First-principles data

V4Sc2O9 [C2/c, no. 15]
functional: r²SCAN+U
magnetization M: 0.00 μB per atom

Bi3O2F5 [Pnma, no. 62]
functional: HSE
computed energy gap: 4.63 eV

TaSmB4 [Pbam, no. 55]
functional: r²SCAN+rVV10
mean surface energy of the equilibrium morphology: 2.65 J/m2
Wulff area fraction of the main facet family: 28 %
flatness of the Wulff polyhedron: 1.03
elongation of the equilibrium crystal shape: 1.05
degree of sphericity of the equilibrium crystal habit: 0.95
E_f of a 5 nm nanoparticle: -0.439 eV atom⁻¹

Mn2SmGe2 [I4/mmm, no. 139]
functional: r²SCAN
volume: 18.6 Å^3/atom

LaGaTe2 [R-3m], neutral Ga vacancy, Ga-rich
functional: r²SCAN+rVV10
defect formation enthalpy ΔH_f: -0.04 eV

BiPt2Nd5 [I4/mcm, no. 140]
functional: r²SCAN
remark: 4f moments left out
largest atomic magnetic moment: 0.02 μB
saturation magnetization: 0.02 T
magnitude of the spin polarisation P at the Fermi energy: 3 %

CuBi2KS4 [Cmc2_1, no. 36]
functional: r²SCAN+rVV10
volume: 24.2 Å^3/atom
experiment: volume = 24.71 Å³/atom (diffraction)

Mn11Sb8 (001) surface [Pnma, no. 62]
functional: r²SCAN
work function Φ: 4.32 eV

Sc2C [P-3m1], (01-12) surface
functional: r²SCAN+rVV10
work function Φ: 3.15 eV

Al16Pd7Sc6 (210) surface [Fm-3m, no. 225]
functional: r²SCAN+rVV10
E_surf: 1.75 J/m2

Zn2Pd3Er (01-12) surface [P-3m1, no. 164]
functional: r²SCAN
E_surf: 1.16 J/m2

NbS3-I, Mg-for-Nb substitution
functional: a hydrogen-like model (on r²SCAN+rVV10's band mass)
remark: a hydrogen-like estimate
defect acceptor ionization energy E_A − E_V calculated with HSE06: 0.19 eV
deepest defect level from the nearest band edge (HSE06): 0.19 eV

SnTi2CaO6 (210) surface [Pmn2_1, no. 31]
functional: r²SCAN
E_surf: 0.79 J/m2

SnHPO3 [P2_1/c, no. 14]
functional: r²SCAN+rVV10
B_0: 22 GPa

Cu2As2O7 [C2/m, no. 12]
functional: r²SCAN
magnetization M: 0.00 μB per atom

CaMg11Al [C2/m]
functional: revTPSS
volume: 23.5 Å^3/atom

SrW2O6 [C2/m]
functional: HSE
ΔE_f: -2.38 eV atom⁻¹

Cd3Se2S [Cmc2_1, no. 36]
functional: r²SCAN+rVV10
computed energy gap: 1.25 eV

t-Na3SbS4, neutral S vacancy
functional: r²SCAN+rVV10
M_tot(with vacancy) − M_tot(pristine): 0.00 μB

Bi3In5 (101) surface [I4/mcm, no. 140]
functional: r²SCAN
adsorption energy of the undissociated H2O molecule with the r²SCAN meta-GGA: -0.26 eV

Nb5Se2 [I4/mmm, no. 139]
functional: vdW-DF3-opt2
volume: 18.7 Å^3/atom

Zn2GeSiN4 [Pmn21]
functional: HSE
computed E_g^dir: 3.52 eV
crystallographic density D_x: 5.53 g/cm3
decomposition energy ΔE_d (compound minus competing phases): 41 meV/atom

Sn3Sr2BaO9 [C2, no. 5]
functional: r²SCAN
ΔE_f: -2.46 eV atom⁻¹

antiperovskite Sr3SbN [Pm-3m, no. 221]
functional: HSE
computed energy gap: 0.97 eV
experiment: optical gap = 1.15 eV (at an unstated temperature, by diffuse reflectance, on a powder)